Formula  Symmetry  System  experimental value  Method  Remark  Result
In₆N₂As₃Sb  P3m1  neutral arsenic monovacancy (site 3 of 3), cell size N_atoms = 36  -  SCAN  doubtful  net spin moment of the cell 0.270 μB; largest spin moment on one atom 0.035 μB
fcc titanium  -  neutral nitrogen interstitial defect, cell size N_atoms = 27  -  r²SCAN  -  largest shift of a host atom 0.049 Å
TlCu₂Te₂  I4/mmm  cadmium-for-copper substitution, 1 of 10 replaced  -  r²SCAN  -  lattice constant a 4.085 Å; lattice constant c 15.45 Å; mean distance from the doped site to its 8 nearest neighbours 2.895 Å; change in volume per atom 3.230 %
WSiC2  P3m1  Sb substituting for W (site 1 of 2), 1 in 8  -  DFT-LDA  -  density of states within about 0.4 eV of the Fermi level 0.303 states/eV per atom
Cu₂As  P4/nmm  (100) slab, slab thickness = 7.5 Å  -  PET-OMat-S (machine-learned potential)  -  surface energy 0.81 J/m²
ordered TaW₀.₅Mo₁.₅  Amm2  (010) slab, slab thickness = 9.2 Å  -  GGA-PBE  doubtful  density of states within about 0.2 eV of the Fermi level 0.738 states/eV per atom
fluorite-type CuAl₂  -  (110) slab, slab thickness = 12.2 Å  -  GGA-PBEsol  doubtful  density of states within about 0.2 eV of the Fermi level 0.343 states/eV per atom
alpha-germanium(II) telluride  -  -  a = 4.165, c = 10.67 Å (rhombohedral distorted rocksalt, 309 K, hexagonal setting, neutron powder diffraction)  GGA-PBEsol  -  lattice constant a 4.157 Å; lattice constant c 10.44 Å
LiSbTe2  P-3m1  (10-10) surface, 7.4 Å film  -  r²SCAN  -  ionization potential 5.18 eV
Al2NP  P3m1  (11-20) surface, 5.2 Å film  -  GGA-PBE  -  surface energy 0.67 J/m²
RuGe  Pm3̄m  neutral oxygen interstitial defect, cell size N_atoms = 32  -  LAK  -  theoretical gap between filled and empty levels 0.000 eV
W₂B (tungsten hemiboride)  I4/mcm  -  band gap = 0 eV (a metal, no gap)  GGA-PBEsol  -  theoretical band gap 0.00 eV
Sn₂ZrS₆  C2/m  two-dimensional crystal, 1 monolayer  -  HSE06@PBE  -  theoretical smallest direct gap 2.427 eV
Mo₃CP₂  R32  tantalum-for-molybdenum substitution, doped with 16.7% tantalum  -  GGA-PBE  -  density of states within about 0.4 eV of the Fermi level 0.383 states/eV per atom
SnInAg₆  P4/mmm  neutral silver monovacancy (site 1 of 2), cell size N_atoms = 32  -  GGA-PBEsol  -  density of states within about 0.4 eV of the Fermi level 0.324 states/eV per atom
InGaPAs  Pmm2  -  -  rev-vdW-DF2  -  volume 25.1 Å³ per atom
orthorhombic caesium lead bromide  -  -  -  PET-OMAD-S (machine-learned potential)  -  formation energy -1.41 eV per atom
AlBN₂  Cm  -  -  GGA-PBEsol  -  mean electron effective mass 0.77 electron masses
Bi₃Cs₁₂Sb  Pm3̄m  -  -  PET-OMAD-S+D3(BJ) (machine-learned potential)  -  volume 43.1 Å³ per atom
HfN (hafnium(III) nitride)  P6₃/mmc  (101̄0) slab, slab thickness = 5.4 Å  HfN (Fm-3m): work function = 3.7 eV  r²SCAN  -  work function 4.01 eV
ordered CdS₀.₅Se₀.₅  P3m1  (112̄0) slab, slab thickness = 10.5 Å  -  LAK  -  ionization potential 6.24 eV
AlGaIn₅N₇  Cm  carbon-for-nitrogen substitution (site 2 of 7), 1 of 21 replaced  -  optB88-vdW  -  theoretical gap between filled and empty levels 0.000 eV
MoZrN₂  P6̄m2  (112̄0) slab, slab thickness = 3.7 Å  -  GGA-PBE  -  density of states within about 0.2 eV of the Fermi level 0.653 states/eV per atom
W₆Ta  Fmmm  -  -  r²SCAN  -  lattice constant a 3.185 Å; lattice constant b 4.516 Å; lattice constant c 31.57 Å; density 18.78 g/cm³; mean distance to the nearest neighbour 2.741 Å; mean distance from Ta to its 8 nearest neighbours 2.787 Å